Simulation summary

## chalcopyrite GaCuSe2, -0.5% uniaxial strain along [110]
PBE+rVV10L results
computed bandgap energy: 0.20 eV
observed: unstrained GaCuSe2 (chalcopyrite, I-42d): band gap = 1.7 eV

## HfZr3O8 (Pmm2)
WC results
computed min. direct gap: 4.139 eV

## CuCo2Ni3 (C2/m)
MACE-MPA-0 (machine-learned potential) results
arithmetic mean of the Voigt and Reuss shear moduli: 95.87 GPa
Hill-averaged Young's modulus: 247.2 GPa

## β-FeB (Pnma), +1.6% biaxial strain in the (001) plane
PET-OMat-S (machine-learned potential) results
ΔE vs. the undeformed cell: 5.529 meV/atom
⟨σ∥⟩ (tension positive): 6.817 GPa

## AlGaSc2O6 (P-6m2), -3.6% biaxial strain in the (0001) plane
DFT (PBEsol) results
lattice constant a: 3.137 Å
lattice parameter c: 12.00 Å
theoretical density: 4.588 g/cm³
mean nearest-neighbour (NN) spacing: 1.923 Å
shortest O–neighbor distance in the first coordination shell: 1.811 Å
largest O–ligand distance in the first coordination shell: 2.095 Å

## bulk Janus 3R-MoSSe
PBE+D3(BJ) results
electron band mass: 0.59 m_0

## ZrSSe (P63mc)
DFT-LDA results
remark: doubtful
density of states within about 0.2 eV of the Fermi energy: 0.216 states/eV per atom

## Fe6CoNi5 (P4/mmm), +2% biaxial strain in the (001) plane
DFT (PBEsol) results
remark: doubtful
ΔE vs. the undeformed cell: 5.228 meV/atom

## HgSnTeSe, 2D sheet, +0.75% uniaxial strain in its plane, at right angles to a shortest lattice vector
DFT (PBE) results
lattice constant a: 5.894 Å
unit-cell edge length b: 6.034 Å
mean nearest-neighbour (NN) spacing: 2.898 Å
distance between the outermost atomic planes: 3.714 Å
shortest Se–neighbor distance in the first coordination shell: 2.705 Å
largest Se–ligand distance in the first coordination shell: 3.033 Å

## HgCdSTe (P3m1), +1.5% uniaxial strain along [11-20], other dimensions held
HSE03 results
remark: doubtful: the gap is so narrow that the bands may be crossed or inverted
computed min. direct gap: 0.158 eV

## NbZrO4 (P-4m2), +1.5% biaxial strain in the (001) plane, other dimensions held
r2SCAN meta-GGA results
ΔE vs. the undeformed cell: 8.978 meV/atom
⟨σ∥⟩ (tension positive): 9.040 GPa

## SnTiBa2O6 (P4/mmm), -2% biaxial strain in the (110) plane
DFT (PBEsol) results
V/N: 12.9 A^3/atom

## WTa3ZrC5 (Cm)
MACE-MPA-0 (machine-learned potential) results
arithmetic mean of the Voigt and Reuss shear moduli: 202.9 GPa
Hill-averaged Young's modulus: 514.0 GPa
Poisson's ratio from the Hill-averaged bulk and shear moduli: 0.267
aggregate compressional wave velocity VP: 7.047 km/s
shear sound speed (polycrystalline): 3.975 km/s
elastic-constant Debye temperature TD: 585.7 K

## In2Ga4Se3S3, sheet, +3% uniaxial strain along a shortest lattice vector
DFT (PBE) results
electron band mass: 0.21 m_0

## VAlBa2S6 (P4/mmm)
DFT (PBE) results
remark: doubtful
highest spin magnetic moment among all atomic sites: 0.447 μB

## TiAl2MgO6 (P4/mmm)
DFT (PBEsol) results
remark: doubtful
electron band mass: 0.91 m_0

## Li8MnO6 (R-3)
PBE+U results
E_form: -2.11 eV atom⁻¹

## MoSeTe (P-3m1), +1.5% biaxial strain in the (0001) plane
rev-vdW-DF2 results
V/N: 23.5 A^3/atom

## Au2BaSe4 (I41/a)
DFT-LDA results
theoretical density: 7.628 g/cm³
mean nearest-neighbour (NN) spacing: 2.561 Å
lattice constant a: 7.673 Å
lattice parameter c: 12.53 Å
avg. NN distance at the Ba site (8 neighbors): 3.257 Å

## Sn2CuAu (P-3m1), -1.2% uniaxial strain along [0001]
DFT (PBEsol) results
frequency of the lowest Γ-point optical mode (negative values denote imaginary frequencies): 82.50 cm^-1

## fluorite-type CoSi2 (Fm-3m), +1.5% biaxial strain in the (001) plane
SevenNet-0 (machine-learned potential) results
V/N: 12.9 A^3/atom
observed: unstrained CoSi2 (Fm-3m): volume = 12.87 Å³/atom (diffraction)

## Al12CuNiPt2 (P3m1), at 20 GPa
r2SCAN meta-GGA results
density of states within about 0.4 eV of the Fermi energy: 0.248 states/eV per atom

## Ni6GeSi5 (Pmm2)
PET-OMat-S (machine-learned potential) results
remark: doubtful: it relaxed to a cell whose proportions differ from the given one's by over 8%
frequency of the lowest Γ-point optical mode (negative values denote imaginary frequencies): 82.41 cm^-1

## GaAl3N4 (P3m1), +3% biaxial strain in the (0001) plane, other dimensions held
PBE0@PBE results
computed bandgap energy: 4.84 eV
observed: Al0.75Ga0.25N (alloy, wurtzite, P63mc): band gap = 5.25 eV (film, 300 K, deep-UV photoluminescence)